Simulation summary

hexagonal TiReS$_{4}$ [P$\bar{6}$m2], at p = 4 GPa / rev-vdW-DF2 / a-axis lattice constant: 3.248 angstrom / lattice constant c: 10.85 angstrom / D$_{calc}$: 6.072 g/cc / mean nearest-neighbor separation: 2.400 angstrom / shortest Ti nearest-neighbour distance: 2.405 angstrom / first-shell Ti bond distance (max.): 2.405 angstrom
rhombohedral Si$_{2}$VMo$_{2}$N$_{5}$ [R3m] / DFT-PBE / density of states N(E) averaged over approximately E$_{F}$ ± 0.2 eV: 0.438 states/eV per atom
tetragonal FeCoNi [I4mm] / DFT (LDA) / net magnetic moment μ: 1.61 μ_B/atom [expt.: Fe0.3333Co0.3333Ni0.3333 (alloy, Fm-3m): saturation moment per atom = 1.7 μB (5 K, SQUID magnetometry)]
O3-CoLiO2 / GW (G0W0@PBE) / calculated E$_{g}$: 1.84 eV
orthorhombic NbSi$_{2}$O$_{6}$ [C222] / DFT (r2SCAN) (remark: doubtful: it includes the strain energy of another functional's geometry) / heat of formation: -2.71 eV/atom
Pb3GeSSe7, sheet, on the lattice of Sn3GeSSe7 / DFT-PBE / work function: 5.61 eV
trigonal Ga$_{3}$PAsSb [P3m1] / DFT-PBEsol / D$_{calc}$: 5.105 g/cc / mean nearest-neighbor separation: 2.434 angstrom / a-axis lattice constant: 4.058 angstrom / lattice constant c: 9.966 angstrom / average of the 4 shortest interatomic distances from the Ga site: 2.489 angstrom
cubic La$_{3}$Pd$_{3}$As$_{4}$ [I$\bar{4}$3d] / MACE-MPA-0 (machine-learned potential) / Hill-averaged shear modulus G$_{H}$: 15.86 GPa / Hill-averaged Young's modulus: 44.21 GPa / elastic tensor component C$_{11}$: 91.14 GPa / elastic tensor component C$_{12}$: 58.18 GPa / elastic tensor component C$_{44}$: 15.47 GPa / Hill-averaged Poisson ratio: 0.394
trigonal MgHgZnTe$_{3}$ [P3m1], -4.5% isotropic strain within the (0001) plane / PBE+D3 / average volume per atom: 31.1 A^3/atom
HfVSe$_{4}$, two-dimensional crystal / DFT (LDA) / work function: 5.65 eV
defect chalcopyrite HgGa$_{2}$Se$_{4}$, -3% isotropic strain within the (110) plane / WC / effective mass of electrons: 0.11 m₀
rutile PtO2 [P42/mnm] / DFT-PBE / density of states N(E) averaged over approximately E$_{F}$ ± 0.2 eV: 0.474 states/eV per atom
RbBe2BO3F2 [R32], -3.6% biaxial strain in the (0001) plane, other dimensions held / DFT-PBEsol / mean nearest-neighbor separation: 1.586 angstrom / shortest F nearest-neighbour distance: 1.530 angstrom / first-shell F bond distance (max.): 1.530 angstrom
tetragonal Co$_{2}$Pd$_{3}$Si$_{10}$ [I4/mmm], +1.6% biaxial (001) strain at constant perpendicular cell length / DFT-PBEsol / mean nearest-neighbor separation: 2.403 angstrom / shortest Co nearest-neighbour distance: 2.313 angstrom / first-shell Co bond distance (max.): 2.364 angstrom
tetragonal LuNaSSe [I4$_{1}$md] / PBE+D3 / calculated E$_{g}$: 1.96 eV
hexagonal InN, at p = 4.5 GPa / DFT-PBEsol / calculated E$_{g}$: 0.00 eV [expt.: InN (P63mc) at ambient pressure: band gap = 0.7 eV (approximate)]